{"formula": "AuV5", "sg": "#65", "xc": "SevenNet-0 (machine-learned potential)", "atomic volume [Å3/atom]": 14.3}
{"formula": "La2Y2GePTe2", "sg": "P2/m", "xc": "r2SCAN meta-GGA", "atomic volume [Å3/atom]": 29.5}
{"formula": "PbAg3Ba", "sg": "#107", "xc": "r2SCAN meta-GGA", "atomic volume [Å3/atom]": 27.1}
{"formula": "ordered Sc0.5In0.25Ga0.25N", "sg": "#12", "xc": "HSE06 hybrid DFT", "atomic volume [Å3/atom]": 11.1}
{"formula": "CuGa2AsTe2", "sg": "I-4m2", "xc": "r2SCAN meta-GGA", "atomic volume [Å3/atom]": 25.7}
{"formula": "AgKC2N2", "sg": "#12", "xc": "DFT-LDA", "remark": "doubtful: it relaxed to a cell whose proportions differ from the given one's by over 8%", "atomic volume [Å3/atom]": 20.0, "experiment": "AgKC2N2 (P-31c): volume 23.02 Å³/atom (diffraction)"}
{"formula": "SnZnNa2SeTe3", "sg": "#8", "xc": "MACE-MPA-0 (machine-learned potential)", "atomic volume [Å3/atom]": 35.0}
{"formula": "Ir3Sc2Ca", "sg": "#123", "xc": "SOGGA", "atomic volume [Å3/atom]": 17.0}
{"formula": "ordered Sn0.5Ge1.5C", "sg": "#156", "case": "at 7.5 gigapascals", "xc": "HSE06 hybrid DFT", "atomic volume [Å3/atom]": 15.8}
{"formula": "In2Ga4N2Sb3As", "sg": "#1", "xc": "PET-OMAD-S (machine-learned potential)", "atomic volume [Å3/atom]": 22.3}
{"formula": "LiRb2TeH", "sg": "#123", "xc": "DFT (PBEsol)", "atomic volume [Å3/atom]": 29.0}
{"formula": "HgMnSr2O2Se2", "sg": "#8", "xc": "DFT (PBEsol)", "atomic volume [Å3/atom]": 21.6}
{"formula": "TiInSeS", "sg": "R3m", "xc": "MACE-MPA-0 (machine-learned potential)", "atomic volume [Å3/atom]": 21.7}
{"formula": "Al4NP2As", "sg": "#115", "xc": "PET-OMat-S (machine-learned potential)", "atomic volume [Å3/atom]": 18.2}
{"formula": "C2H3AuClN", "sg": "#11", "xc": "r2SCAN+D3(BJ)", "atomic volume [Å3/atom]": 13.7}
{"formula": "ordered ZnGe0.5Si0.5Sb1.5As0.5", "sg": "#1", "xc": "BEEF-vdW", "atomic volume [Å3/atom]": 27.9}